DFT results

According to PBEsol, Ga2Al2PAs3 (Amm2) (remark: doubtful) has a mean high-frequency relative permittivity of 10.90.
At the PBE level, CuNi2Co (Cmmm) shows a total magnetic moment per atom of 0.68 μ_B/atom.
According to PBE, Sn2SrCaO6 (Pmm2) has a lowest zone-centre optic mode frequency (negative when imaginary) of 58.07 cm⁻¹.
At the r2SCAN level, Nb2TaC3 (Immm) shows a volume per atom of 11.2 Å3/atom.
According to PBEsol, rutile tungsten dioxide (remark: doubtful) has a lowest zone-centre optic mode frequency (negative when imaginary) of 139.2 cm⁻¹.
At the PBE level, 1T-RhTe2 (P-3m1) (remark: without LO-TO splitting) shows a maximum zone-center phonon frequency (no LO-TO splitting) of 181 cm⁻¹.
According to PBEsol, rutile germania (P42/mnm) has a calculated direct gap Eg,dir of 1.561 eV. As measured, it has a band gap of 4.68 eV (rutile).
According to r2SCAN, fluorite-type SnO2 (Fm-3m) (at 3 GPa) has a volume per atom of 10.7 Å3/atom. In experiments on SnO2 (P42/mnm) at ambient pressure, the volume is 11.92 Å³/atom (diffraction).
According to PBE, NbMo3O8 (P2/m) has a ΔEf of -1.93 eV/atom.
According to PBE, CdNiLa2Sb4 (P-4m2) has a calculated band gap of 0.00 eV.
According to PET-OMat-S (machine-learned potential), Sn2Ru2Ho (I4/mmm) has a ΔEf of -0.19 eV/atom.
According to HSE03, GaInPAs (P3m1) (-2.4% equibiaxial strain in (0001)) has a calculated band gap of 0.56 eV.
According to HSE06@PBE, 4H-SiC (P63mc) (+4.5% biaxial strain in the (0001) plane) has a calculated direct gap Eg,dir of 4.065 eV. Experimentally, unstrained SiC (3C, F-43m) has a smallest direct gap of 6.0 eV (298 K).
At the PET-MAD-S 1.6 (machine-learned potential) level, Rh2Ir (P-3m1) (-0.8% equibiaxial strain in (0001)) shows a volume per atom of 13.8 Å3/atom.
At the r2SCAN level, HfRu2PbO6 (P4/mmm) (remark: doubtful: it includes the strain energy of another functional's geometry) shows a ΔEf of -1.33 eV/atom.
At the LAK level, Nb2TaVN4 (P3m1) (P3m1 site ordering, fraction of unlike pairs = 9%) shows a density of states within about 0.4 eV of the Fermi energy of 0.110 states/eV per atom.